Q: What does r2SCAN give for CdMg5O6 in C2/m, monoclinic?
A: The volume per atom is 10.0 Å^3/atom.

Task: estimate the r2SCAN result for B4Li2O7 in I4_1cd, tetragonal.
Answer: volume per atom 9.0 Å^3/atom
As measured, it has a volume of 8.85 Å³/atom (diffraction).